Computed values

Measurements on unstrained NaInSe2 (R-3m) find a volume of 23.79 Å³/atom (diffraction). Calculations on trigonal NaInSe2 [P-3m1] (-1% isotropic strain within the (0001) plane) with r2SCAN yield a volume of 23.8 Å³/atom.
With HSE06, we obtain for cubic Lu2CuAu [Fm-3m] (in the unit cell of Y2CuAu) (remark: without LO-TO splitting) a highest zone-center phonon frequency of 110 cm-1.
With HSE06, we obtain for trigonal SrPbTeO6 [P312] (applied [0001]–[11-20] shear of +1.5%) a calculated smallest direct gap of 3.446 eV.
With r²SCAN+D3(BJ), we obtain for Sn2S3Te [Pm] a volume of 25.7 Å³/atom.
Calculations on hexagonal ZrNbAl4 [P6/mmm] with HISS+SOC yield a density of states within about 0.4 eV of the Fermi level of 0.575 states/eV per atom and a highest zone-centre vibration of the computed cell of 412.4 cm⁻¹.
Calculations on orthorhombic TlCuHfSe3 [Cmcm] with PBEsol yield a volume of 22.6 Å³/atom.
Calculations on MgIn2ZrN4 [I-42m] with PBEsol yield a bulk modulus of 134 GPa.
With HISS, we obtain for hexagonal VCuNi [P-6m2] a lowest optical phonon at the zone centre (negative if imaginary) of -98.61 cm⁻¹.
Calculations on Y3Ni2Ag [P4/mmm] with PET-OMat-S (machine-learned potential) yield a lowest optical phonon at the zone centre (negative if imaginary) of 54.10 cm⁻¹.
With ωB97X, we obtain for orthorhombic RbCa2Cl5 [Immm] a calculated smallest direct gap of 11.12 eV.
Calculations on orthorhombic Al5P4Sb [Imm2] with PBEsol yield a mean electron effective mass of 0.32 m_e.
Calculations on orthorhombic Ti5Pt [Cmmm] with MACE-MPA-0 (machine-learned potential) yield a shear modulus (Hill average) of 33.77 GPa, a Young's modulus (Hill average) of 92.97 GPa, a Poisson's ratio (Hill average) of 0.377, a longitudinal speed of sound in a polycrystal of 4.817 km/s, a transverse speed of sound in a polycrystal of 2.144 km/s and an elastic Debye temperature of 283.7 K.